Calculated properties

Al3Ga4N7 in R3m; CAM-B3LYP+SOC; calculated smallest valence-to-conduction band gap at the same k-point: 6.417 eV
Cu3PSe4 in Pmn2_1; HSE06 hybrid DFT (remark: doubtful: the result may owe much to the strain of another method's geometry); calculated smallest valence-to-conduction band gap at the same k-point: 1.133 eV [expt.: band gap 1.35 eV (optical band gap)]
SrLaAlO4 in I4mm; HSE06 hybrid DFT; calculated smallest valence-to-conduction band gap at the same k-point: 4.791 eV
NbTaLa2O8 in P2, [100]–[010] shear strain: +2.25%; evGW0@PBEsol; calculated smallest valence-to-conduction band gap at the same k-point: 6.058 eV
SnMgS2 in P4/nmm; r2SCAN meta-GGA; calculated smallest valence-to-conduction band gap at the same k-point: 1.099 eV
SnTeS4 in P-1, biaxial ε∥ = -0.5%, (100) plane; HSE06+D3(BJ); calculated smallest valence-to-conduction band gap at the same k-point: 1.482 eV
Nb2BaO6 in Pmma, biaxial ε∥ = +1.2%, (001) plane; B3LYP; calculated smallest valence-to-conduction band gap at the same k-point: 4.135 eV [expt.: unstrained Nb2BaO6 (C2221): band gap 3.77 eV (powder, diffuse reflectance)]
Al2PAs in R-3m, on the lattice of Ga2PAs; HSE06 hybrid DFT; calculated smallest valence-to-conduction band gap at the same k-point: 1.234 eV
S in P3_221, P = 0.5 GPa; r2SCAN0; calculated smallest valence-to-conduction band gap at the same k-point: 4.273 eV
AlBrI2 in P-1, P = 4 GPa; HSE06+D3; calculated smallest valence-to-conduction band gap at the same k-point: 3.641 eV
MgSb2O6 in P-31m; HSE06 hybrid DFT; calculated smallest valence-to-conduction band gap at the same k-point: 4.336 eV [expt.: MgSb2O6 (P42/mnm): optical gap 4.3 eV (powder, optical)]
RuO4 in C2/c, biaxial ε∥ = +2%, (001) plane; evGW0@PBEsol; calculated smallest valence-to-conduction band gap at the same k-point: 5.382 eV
BaSe in P6_3/mmc; DFT-LDA; calculated smallest valence-to-conduction band gap at the same k-point: 1.738 eV [expt.: BaSe (NaCl structure, Fm-3m): smallest direct gap 3.66 eV (2 K, at X)]
Bi2NiRuTi2 in I-42d, biaxial ε∥ = +0.8%, (001) plane; PBE0-1/3; calculated smallest valence-to-conduction band gap at the same k-point: 1.780 eV
SnZr2S6 in P-3m1; B3LYP; calculated smallest valence-to-conduction band gap at the same k-point: 2.853 eV
Li14P2N6O3 in P-3, biaxial ε∥ = -2.4%, (0001) plane; DFT (PBEsol); calculated smallest valence-to-conduction band gap at the same k-point: 3.957 eV
C6H5N3OS in P21; MGGAC; calculated smallest valence-to-conduction band gap at the same k-point: 3.037 eV
SiO2 in P6_322, -1.6% uniaxial strain parallel to [11-20]; DSH; calculated smallest valence-to-conduction band gap at the same k-point: 10.64 eV; median photon energy hν for optical transitions: 19.32 eV [expt.: unstrained SiO2 (P42/mnm): optical gap 8.75 eV (single crystal, 290 K, optical absorption threshold)]
CaC2 in I4/mmm; GW (G0W0@LDA); calculated smallest valence-to-conduction band gap at the same k-point: 4.242 eV
8H-ZnS, biaxial ε∥ = +2.4%, (11-20) plane; DSH; calculated smallest valence-to-conduction band gap at the same k-point: 3.527 eV [expt.: unstrained ZnS (8H, P63mc): band gap 3.83 eV]
AlGa2P3 in Cm; HSE06@PBE; calculated smallest valence-to-conduction band gap at the same k-point: 2.495 eV
Cd2UO5 in C2/c, biaxial ε∥ = +3%, (001) plane; HSE06 hybrid DFT; calculated smallest valence-to-conduction band gap at the same k-point: 3.830 eV; directional harmonic mean hole mass ⟨1/mh*⟩⁻¹: 2.123 m0
YbI2 in Pnnm, [001]–[100] shear strain: +1.8%; r2SCANh (remark: 4f levels left out); calculated smallest valence-to-conduction band gap at the same k-point: 4.714 eV; median photon energy hν for optical transitions: 8.023 eV
AgNa2KO2 in I4/mmm; r2SCAN meta-GGA; calculated smallest valence-to-conduction band gap at the same k-point: 2.661 eV